DFT results

We ran MACE-MPA-0+D3(BJ) (machine-learned potential) on In2GaScAs4 [P3m1] and found that its bulk modulus is 57 GPa.
We ran PBEsol on GeHfO4 [F-43m] and found that its bulk modulus is 102 GPa. As measured, GeHfO4 (I41/a) has a bulk modulus of 242 GPa (high-pressure angle-dispersive powder X-ray diffraction).
When Al3P2Sb [P3m1] is calculated with PET-OMAD-S+D3(BJ) (machine-learned potential), the bulk modulus is 73 GPa.
We ran PET-MAD-S 1.6 (machine-learned potential) on CdS2 [Pa-3] (constrained to the ZnS2 lattice) and found that its bulk modulus is 149 GPa.
When Ba2MnCoO6 [P4/mmm] is calculated with SevenNet-0 (machine-learned potential), the bulk modulus is 115 GPa.
We ran MACE-MPA-0 (machine-learned potential) on La2NiAlO6 [P4/mmm] and found that its bulk modulus is 183 GPa.
We ran PET-OMat-S (machine-learned potential) on cubic double perovskite Cs2AgInBr6 and found that its bulk modulus is 22 GPa.
When bcc Ta is calculated with r2SCAN, the bulk modulus is 203 GPa. Experimentally, it has a bulk modulus of 196.1 GPa (300 K, from single-crystal elastic constants).